KH in Fm-3m
functional: r2SCAN+rVV10
mean atomic volume: 22.2 A^3/atom
measured: volume = 23.15 Å³/atom (diffraction)

orthorhombic ClLuO in Pmmn
functional: DD-r2SCANH with spin-orbit coupling
computed band gap: 8.21 eV

orthorhombic AgF2 in Pbca
functional: DFT-PBE
maximum magnetic moment on an individual atom: 0.33 Bohr magnetons
J_s: 0.00 T
energy by which FM order is favored over the best competing order: -20 meV per magnetic atom
measured: ordered moment = 0.7 μB (for Ag)

LiGeSbO5 in P-1
functional: DFT-r2SCAN
E_form: -1.84 eV per atom

SrCuAs in P63/mmc
functional: DFT-HSE06
computed band gap: 0.54 eV

orthorhombic Ba2O3Ti in Immm, double counting: fixed, kelvin: 600
functional: PBEsol+DMFT at 600 K with a fixed double counting, paramagnetic
DMFT spectral gap in the paramagnetic state: 0.0 eV
DFT+DMFT mass enhancement factor: 1.4
γ_DMFT per f.u.: 5.7 mJ/(mol K²)
largest long-lived local moment along one axis in paramagnetic DMFT: 0.3 Bohr magnetons
largest equal-time local moment ⟨m_z²⟩^(1/2) from dynamical mean-field theory (DMFT): 1.35 Bohr magnetons

cubic CoLi2S2 in F-43m
functional: DFT-r2SCAN
maximum magnetic moment on an individual atom: 2.34 Bohr magnetons
J_s: 0.00 T
energy by which FM order is favored over the best competing order: -85.4 meV per magnetic atom

Gd6CoCl10 in P-1
functional: r2SCAN+rVV10
mean atomic volume: 27.6 A^3/atom

CuMoF8 in I-4m2
functional: r2SCAN+U
maximum magnetic moment on an individual atom: 0.75 Bohr magnetons
J_s: 0.00 T
energy by which FM order is favored over the best competing order: -8.4 meV per magnetic atom

orthorhombic ordered Cs0.25Rb0.25Li0.5Si in Imma
functional: DFT-r2SCAN
E_form: -0.15 eV per atom

LiCuS in R3
functional: DFT-HSE06
computed band gap: 2.84 eV
measured: LiCuS (phase not stated): optical gap = 2.0 eV (assuming indirect transition, sputtered film, optical transmission and reflection)

monoclinic KO5ScV3 in Pm
functional: r2SCAN+U
formation energy with respect to competing phases: 38 meV per atom

rhombohedral N6ReVY2 in R3
functional: DFT-r2SCAN
density: 7.08 g/cm³
formation energy with respect to competing phases: 53 meV per atom
cohesive energy E_c: 5.98 eV per atom

LiScO2 in I41/amd
functional: DFT-r2SCAN
density: 3.44 g/cm³
formation energy with respect to competing phases: -68 meV per atom

CrV4O5 in C2/m
functional: r2SCAN+U
E_form: -1.97 eV per atom

MoBO4 in I41/amd
functional: r2SCAN+U
magnetic moment per atom: 0.00 μB/atom

tetragonal ordered LiSc2In0.5Al0.5 in P4/mmm
functional: DFT-PBE
density: 3.34 g/cm³
formation energy with respect to competing phases: 28 meV per atom
cohesive energy E_c: 3.43 eV per atom
N(E_F): 0.95 per eV per atom

rhombohedral CrF3MoO3 in R3
functional: r2SCAN+U
modulus of rigidity (G): 50 GPa
elastic modulus: 99.2 GPa

SrC2-II in C2/c
functional: DFT-HSE06
computed direct band gap: 3.82 eV
density: 3.21 g/cm³
formation energy with respect to competing phases: 16 meV per atom
measured: SrC2 (I4/mmm): density = 3.26 g/cm³ (X-ray density)

monoclinic Bi2Hf5S13 in P2/m
functional: r2SCAN+rVV10
density: 5.99 g/cm³
cohesive energy E_c: 5.34 eV per atom

tetragonal Ge3RhSm in I4mm
functional: DFT-r2SCAN
E_form: -0.72 eV per atom

PdCuAu in P4/mmm
functional: DFT-r2SCAN
mean atomic volume: 14.6 A^3/atom

CaLaAs in I4/mmm
functional: r2SCAN+rVV10
computed band gap: 0.00 eV

Y2Co15Ni2 in C2/m
functional: DFT-r2SCAN
E_form: -0.10 eV per atom

MnO2 in Fd-3m
functional: DFT-r2SCAN
density: 4.49 g/cm³
formation energy with respect to competing phases: 82 meV per atom
cohesive energy E_c: 4.89 eV per atom
measured: MnO2 (phase not stated): cohesive energy = 1299.1 kJ/mol (enthalpy of atomisation at 298 K); MnO2 (pyrolusite (beta, rutile type), P42/mnm): density = 5 g/cm³ (approximate value)

monoclinic FeO5SiTi in Cc
functional: r2SCAN+U
mean atomic volume: 11.4 A^3/atom

orthorhombic AlNbNi in Cmcm
functional: DFT-r2SCAN
remark: the magnetic order is undecided
maximum magnetic moment on an individual atom: 0.38 Bohr magnetons
J_s: 0.23 T
magnitude of the spin polarization at the Fermi level: 15 %
energy by which FM order is favored over the best competing order: 0.0 meV per magnetic atom

rhombohedral HgK4P2 in R-3m
functional: DFT-PBE
computed direct band gap: 1.02 eV

Li2MgSiO4 in Imma
functional: r2SCAN+U
density: 2.56 g/cm³

monoclinic As2Sc2Se2Zr in C2/m
functional: r2SCAN+rVV10
E_form: -1.52 eV per atom

monoclinic C3Cr2La2 in C2/m
functional: DFT-PBEsol
density: 6.74 g/cm³
N(E_F): 0.64 per eV per atom

NaCl-type LaSe
functional: DFT-r2SCAN
bulk elastic modulus: 73 GPa
measured: bulk modulus = 74 GPa